Calculated properties

## TiMoSiC in P6₃mc, same cell size and shape as TiMoAlC
PBEsol results
calculated band gap: 0.00 eV

## sphalerite zinc telluride, ε_biax = +1.5% in the (001) plane
GW (G₀W₀@PBE) results
calculated band gap: 2.12 eV
experimental value: unstrained ZnTe (F-43m): band gap = 2.39 eV (2 K)

## InYAl₂N₄ in I-4
PBE0@PBE results
calculated band gap: 3.67 eV

## zinc-blende carborundum, under 2 GPa
rev-vdW-DF2 results
calculated band gap: 1.59 eV
experimental value: SiC (3C, F-43m) at ambient pressure: band gap = 2.2 eV (bulk)

## MgZnSSe in Pmm2, ε_biax = +0.8% in the (010) plane
HSE06@PBE results
calculated band gap: 3.09 eV

## diberyllium carbide in Fm-3m, ε_biax = +3% in the (001) plane
HSE06@PBE results
calculated band gap: 1.42 eV

## rock-salt BaS in Fm-3m
HSE06 results
calculated band gap: 3.11 eV
experimental value: band gap = 3.8 eV (rock salt, indirect)

## wurtzite zinc(II) oxide in P6₃mc, uniaxially strained by +2.25% along [0001]
PBE0@PBE results
calculated band gap: 3.26 eV
experimental value: unstrained ZnO (P63mc): band gap = 3.2 eV (300 K)

## HfZrCO in P3m1
PBE results
calculated band gap: 0.00 eV

## gallium(III) phosphide in F-43m, same cell size and shape as GaAs
LAK results
calculated band gap: 1.44 eV
experimental value: unstrained GaP (zincblende, F-43m): band gap = 2.25 eV (300 K)

## GaAl₂BN₄ in I-42m, ε_biax = +1.6% in the (100) plane
PBEsol results
calculated band gap: 2.94 eV

## LiBaSb in P6₃/mmc
MS2 results
calculated band gap: 0.88 eV

## WVN₂ in P-6m2, same cell size and shape as TaVN₂
r²SCAN+rVV10 results
calculated band gap: 0.00 eV

## YGaN₂ in P-4m2
r2SCAN results
calculated band gap: 0.78 eV

## Li2CN2 in I4/mmm, +3.6% shear strain between [100] and [001]
GW (G₀W₀@PBE) results
remark: doubtful: the step to a band edge, which was taken from another method's bands, may not hold here
calculated band gap: 5.92 eV

## maldonite (Au₂Bi)
r²SCAN+D3(BJ) results
calculated band gap: 0.00 eV
experimental value: band gap = 0 eV (a metal, no gap)

## GeSiC2 in R3m, +3% biaxial strain in the (0001) plane, other dimensions held
PBE0@PBE results
calculated band gap: 1.98 eV

## CdCNi₃ in Pm-3m, same cell size and shape as MgCNi₃
PBE results
calculated band gap: 0.00 eV
experimental value: unstrained CdCNi3 (cubic anti-perovskite, Pm-3m): band gap = 0 eV (a metal, no gap)

## BAlN₂ in P-4m2
MS2 results
calculated band gap: 3.47 eV

## ScYGaN₃ in P3m1
LDA results
calculated band gap: 0.67 eV

## InGaN2 in P-4m2
HSE03 results
calculated band gap: 1.22 eV
experimental value: In0.5Ga0.5N (alloy, wurtzite, P63mc): band gap = 1.75 eV (film, 295 K, optical absorption)

## Ti₂AlC MAX phase in P6₃/mmc, biaxially strained by +3% in the (0001) plane, cell otherwise fixed
LDA results
calculated band gap: 0.00 eV
experimental value: unstrained Ti2AlC (MAX phase, P63/mmc): band gap = 0 eV (a metal, no gap)

## BaAlGeH in P3m1, uniaxially strained by -1.6% along [0001]
PBE0@PBE results
remark: doubtful: the step to a band edge, which was taken from another method's bands, may not hold here
calculated band gap: 1.60 eV

## YScIn2N4 in I-4m2
optB88-vdW results
calculated band gap: 1.14 eV